{"compound": "trigonal PdPtSbSn", "space_group": "P3m1", "system": "on the lattice of PdPtSbBi", "method": "LDA", "computed band gap [eV]": 0.00}
{"compound": "PbSiC2", "space_group": "P63mc", "method": "PBE", "computed band gap [eV]": 0.70}
{"compound": "monoclinic Al2P7Sc5", "space_group": "C2/m", "system": "-1% biaxial strain in the (010) plane", "method": "r2SCAN", "computed band gap [eV]": 0.00}
{"compound": "hexagonal barium vanadium trisulfide (BaVS3)", "space_group": "P6_3/mmc", "method": "LDA", "computed band gap [eV]": 0.00}
{"compound": "HfO2", "space_group": "P42/nmc", "system": "-3% biaxial strain in the (001) plane, other dimensions held", "method": "HSE06@PBE", "computed band gap [eV]": 6.34, "measured": "unstrained HfO2 (monoclinic, P21/c): band gap = 5.8 eV"}
{"compound": "beta-bismuth orthotantalate", "system": "at 5 GPa", "method": "PBE", "computed band gap [eV]": 2.83, "measured": "BiTaO4 (P-1) at ambient pressure: band gap = 2.77 eV (powder, UV-visible diffuse reflectance)"}
{"compound": "tetragonal AsO8PY2", "space_group": "I-4m2", "method": "HSE06@PBE", "computed band gap [eV]": 6.31}
{"compound": "BaAl2HfO6", "space_group": "P4/mmm", "method": "HSE06@PBE", "computed band gap [eV]": 3.83}
{"compound": "CuAu-ordered GaInSb2", "space_group": "P-4m2", "system": "+0.8% uniaxial strain along [100]", "method": "PBEsol", "computed band gap [eV]": 0.00, "measured": "unstrained Ga0.5In0.5Sb (alloy, F-43m): band gap = 0.43 eV"}
{"compound": "Mn2SeTe", "space_group": "P2/m", "system": "+3% uniaxial strain along [001], other dimensions held", "method": "PBEsol", "remark": "doubtful: the gap is so narrow that the bands may be crossed or inverted", "computed band gap [eV]": 0.13, "measured": "Mn2SeTe (alloy, P63mc): band gap = 2.7 eV (film, UV-visible optical transmission)"}
{"compound": "orthorhombic GaIn5N6", "space_group": "Pmm2", "system": "+4.5% biaxial strain in the (001) plane", "method": "PBE", "computed band gap [eV]": 0.00}
{"compound": "trigonal S2Se2TaW", "space_group": "P3m1", "method": "vdW-DF-cx", "computed band gap [eV]": 0.00}
{"compound": "tetragonal O4TiV", "space_group": "I-4m2", "system": "started as F222", "method": "HSE03", "computed band gap [eV]": 0.00}
{"compound": "rhombohedral LiMg", "space_group": "R-3m", "method": "PBE", "computed band gap [eV]": 0.00}
{"compound": "monoclinic yttrium orthotantalate (YTaO4)", "space_group": "P2_1/c", "method": "GW (G0W0@PBE)", "computed band gap [eV]": 4.16, "measured": "YTaO4 (phase not stated): optical gap = 5.1 eV (undoped, absorption and luminescence spectra)"}
{"compound": "orthorhombic CGe3Nb2Si2", "space_group": "Fmm2", "method": "WC", "computed band gap [eV]": 0.00}